crystal	symmetry	case	theory	remark	result	measured
GaBP2	R3m	+4.5% uniaxial strain along [11-20]	GGA-PBE	-	strain energy per atom 16.68 meV/atom; longitudinal stress in uniaxial tension (+) or compression (−) 7.002 GPa	-
zinc-blende InP	F-43m	+3% uniaxial strain along [001]	GGA-PBE	-	cell volume per atom 26.7 Å3/atom	unstrained InP (F-43m): volume = 25.27 Å³/atom (diffraction)
ordered W0.5Mo0.5	P2_1/m, monoclinic	-	r²SCAN	doubtful	orientation-averaged ρλ product 7.367 10⁻¹⁶ Ω m²	-
D022 vanadium trialuminide	-	at 6 GPa	PET-MAD-S 1.6 (machine-learned potential)	-	cell volume per atom 13.8 Å3/atom	-
cubic CsO4Cl	-	-	r²SCAN	-	cell volume per atom 20.3 Å3/atom	volume = 21.01 Å³/atom (diffraction)
MoTiN2	R3m, rhombohedral	-	GGA-PBEsol	-	elastic tensor component C44 17.95 GPa; isotropically averaged Drude plasma energy 2.281 eV; ω_p (basal plane) 2.500 eV; orientation-averaged ρλ product 28.96 10⁻¹⁶ Ω m²; basal-plane ρλ 25.03 10⁻¹⁶ Ω m²	-
PdBi	P6_3/mmc, hexagonal	-	GGA-PBE	-	density of states N(E) averaged over approximately E_F ± 0.2 eV 0.491 states/eV per atom; Fermi velocity averaged over the Fermi surface 8.214 10⁵ m/s	-
HfSiC2	P3m1	-2.4% uniaxial strain along [1-100]	GGA-PBE	-	theoretical minimum direct band gap 1.133 eV	-
CsSn	Cmcm, orthorhombic	-	LDA	-	formation energy per atom -0.27 eV atom⁻¹	-
rutile-type ruthenium dioxide	-	-	r²SCAN	-	c-axis resistivity–mean free path product 15.18 10⁻¹⁶ Ω m²	-
LiGaGe	F-43m	on the lattice of LiAlGe	vdW-DF-cx	-	density of states N(E) averaged over approximately E_F ± 0.2 eV 0.027 states/eV per atom	-
CsRbO6Br2	R3m, rhombohedral	-	GGA-PBEsol	-	cell volume per atom 18.8 Å3/atom	-
hexagonal niobium diboride	-	-	r²SCAN	-	density of states N(E) averaged over approximately E_F ± 0.2 eV 0.327 states/eV per atom; Fermi velocity averaged over the Fermi surface 8.530 10⁵ m/s; isotropically averaged Drude plasma energy 8.656 eV; ω_p (basal plane) 8.585 eV; Drude plasma energy ħω_p along the c axis 8.797 eV; orientation-averaged ρλ product 6.024 10⁻¹⁶ Ω m²	-
mercuric fluoride (HgF2)	Fm-3m, cubic	at 6 GPa	GGA-PBE	-	cell volume per atom 14.0 Å3/atom	HgF2 (Fm-3m) at ambient pressure: volume = 14.17 Å³/atom (diffraction)
PbFCl-type lanthanum fluorosulfide	-	-	HSE06@PBE	-	theoretical minimum direct band gap 2.490 eV	optical gap = 2.8 eV (at an unstated temperature)
WIr2Ti	P4/mmm	-	GGA-PBE	-	cell volume per atom 15.1 Å3/atom	-
MgCd2S3	P3m1, trigonal	-	GGA-PBEsol	-	bulk elastic modulus 60 GPa	-
TiMo2Pt	P4_2/mmc, tetragonal	-	EAM (force field)	-	lowest Γ-point phonon frequency excluding acoustic modes (imaginary reported as negative) 85.20 cm^-1	-
zinc-blende gallium arsenide	F-43m, cubic	-1.5% biaxial strain in the (111) plane	PET-OMat-S (machine-learned potential)	-	strain energy per atom 4.694 meV/atom; ⟨σ_∥⟩ (tension positive) -2.191 GPa	-
ditantalum silicide (Ta2Si)	I4/mcm, tetragonal	at 16 GPa	LDA	-	density of states N(E) averaged over approximately E_F ± 0.2 eV 0.538 states/eV per atom	-
rock-salt indium monotelluride	-	at 2 GPa	GGA-PBE	-	cell volume per atom 30.1 Å3/atom	InTe (Fm-3m) at ambient pressure: volume = 29.22 Å³/atom (diffraction)
LiAu2Al	Fm-3m	-	r²SCAN	-	density of states N(E) averaged over approximately E_F ± 0.2 eV 0.237 states/eV per atom; Fermi velocity averaged over the Fermi surface 13.58 10⁵ m/s	-
Al3AsSb2	P3m1, trigonal	+3% uniaxial strain along [0001], other dimensions held	PET-OMAD-S (machine-learned potential)	-	strain energy per atom 7.921 meV/atom; longitudinal stress in uniaxial tension (+) or compression (−) 3.096 GPa	-
ordered NbAs0.5P0.5	P-6m2, hexagonal	-	GGA-PBEsol	without LO-TO splitting	highest Γ-point phonon frequency 368 cm^-1	-